Simulation summary

HLE16 predicts that a Ge atom occupying a P lattice site (site 2 of 2) in trigonal AlGa<sub>5</sub>P<sub>2</sub>As<sub>4</sub> (P3m1, #156) (sublattice concentration 1/8) (remark: doubtful: the moment doesn't fit the electron count, so bands are partly filled on this k-mesh) has a calculated widest DOS gap near the Fermi level E<sub>F</sub> of 0.996 eV and a calculated HOMO-LUMO gap of 0.000 eV.

MS-PBEl predicts that a N atom occupying an O lattice site (site 1 of 4) in monoclinic cadmium zinc oxide CdZn<sub>6</sub>O<sub>7</sub> (C2, #5) (doped with 7.14% nitrogen) has a calculated widest DOS gap near the Fermi level E<sub>F</sub> of 0.337 eV and a calculated HOMO-LUMO gap of 0.337 eV.

DFT (PBEsol) gives WO3 (Pm-3m) a calculated widest DOS gap near the Fermi level E<sub>F</sub> of 0.578 eV and a calculated HOMO-LUMO gap of 0.578 eV. In the lab, WO3 (phase not stated) shows a band gap of 2.8 eV (orthorhombic).

HSE06 hybrid DFT predicts that Sn substituting for Ti in TiS2 (I41/amd) (1 in 8) has a calculated widest DOS gap near the Fermi level E<sub>F</sub> of 0.254 eV and a calculated HOMO-LUMO gap of 0.254 eV. When undoped TiS2 (P-3m1) is measured, the band gap is 0.2 eV (approximate, degenerate semiconductor).

r2SCAN+D3(BJ)-ATM predicts that the neutral N vacancy (site 1 of 3) in triclinic VS<sub>2</sub>N<sub>3</sub>Br<sub>2</sub> (P-1, #2) (simulation box of 32 atoms) has a calculated widest DOS gap near the Fermi level E<sub>F</sub> of 0.602 eV and a calculated HOMO-LUMO gap of 0.602 eV.

AM05 gives neutral antisite P on the Hg sublattice in monoclinic HgAgPS<sub>4</sub> (Pc, #7) (simulation box of 28 atoms) a calculated widest DOS gap near the Fermi level E<sub>F</sub> of 0.570 eV and a calculated HOMO-LUMO gap of 0.156 eV. When undoped HgAgPS4 (Pc) is measured, the band gap is 2.63 eV (optical band gap).

DFT (PBEsol) gives a neutral In vacancy (site 3 of 4) in In4S3Se3 (Cm) (30-atom cell) (remark: doubtful) a calculated widest DOS gap near the Fermi level E<sub>F</sub> of 0.456 eV.

DFT (PBEsol) gives Nb substituting for Si in beta-Si3N4 (P63/m) (16.7% Nb) a calculated widest DOS gap near the Fermi level E<sub>F</sub> of 1.478 eV and a calculated HOMO-LUMO gap of 0.000 eV. Measurements on undoped Si3N4 (amorphous) find a band gap of 5.0 eV (298 K).

optPBE-vdW predicts that orthorhombic bromine nitrate (P2<sub>1</sub>2<sub>1</sub>2<sub>1</sub>, #19) has a calculated widest DOS gap near the Fermi level E<sub>F</sub> of 1.900 eV and a calculated HOMO-LUMO gap of 1.900 eV.

DSH gives orthorhombic magnesium molybdate (Cmcm, #63) a calculated widest DOS gap near the Fermi level E<sub>F</sub> of 7.535 eV and a calculated HOMO-LUMO gap of 7.535 eV. In experiments on MgMoO4 (C2/m), the optical gap is 4.97 eV (the energy at which the edge's Urbach tails converge, from 100 to 500 K, by optical absorption, on a single crystal).

HSE06 hybrid DFT predicts that the neutral Al vacancy (site 2 of 2) in monoclinic ordered In<sub>0.5</sub>Ga<sub>0.25</sub>Al<sub>0.25</sub>P (Pm, #6) (simulation box of 32 atoms) (remark: doubtful: the cell, or its vacuum, may be too small for this result) has a calculated widest DOS gap near the Fermi level E<sub>F</sub> of 1.629 eV. In experiments on undoped In0.5Ga0.25Al0.25P (alloy, F-43m), the band gap is 2.25 eV (disordered alloy, at direct-indirect crossover composition).

HSE06 hybrid DFT gives the neutral Cl vacancy in cubic francium scandium indium chloride Fr<sub>2</sub>ScInCl<sub>6</sub> (Fm-3m, #225) (simulation box of 30 atoms) a calculated widest DOS gap near the Fermi level E<sub>F</sub> of 2.403 eV, a calculated HOMO-LUMO gap of 1.192 eV, a total magnetic moment per cell of 1 μB and a maximum site-projected spin moment of 0.234 μB.

RS-DDH gives monoclinic lithium aluminum gallium oxide Li<sub>3</sub>AlGa<sub>2</sub>O<sub>6</sub> (C2/m, #12) a calculated widest DOS gap near the Fermi level E<sub>F</sub> of 7.461 eV and a calculated HOMO-LUMO gap of 7.461 eV.

r2SCAN meta-GGA predicts that tetragonal ordered CdS<sub>0.8</sub>Se<sub>0.2</sub> (I-4, #82) has a calculated widest DOS gap near the Fermi level E<sub>F</sub> of 1.428 eV and a calculated HOMO-LUMO gap of 1.428 eV.

HSE06 hybrid DFT gives rhombohedral gold oxychloride (R-3, #148) a calculated widest DOS gap near the Fermi level E<sub>F</sub> of 2.351 eV and a calculated HOMO-LUMO gap of 2.351 eV.

HSE06 hybrid DFT predicts that a neutral native S interstitial in orthorhombic ordered Cd<sub>0.2</sub>Hg<sub>0.8</sub>S<sub>0.2</sub>Se<sub>0.8</sub> (Imm2, #44) (simulation box of 30 atoms) has a calculated widest DOS gap near the Fermi level E<sub>F</sub> of 0.595 eV and a calculated HOMO-LUMO gap of 0.595 eV.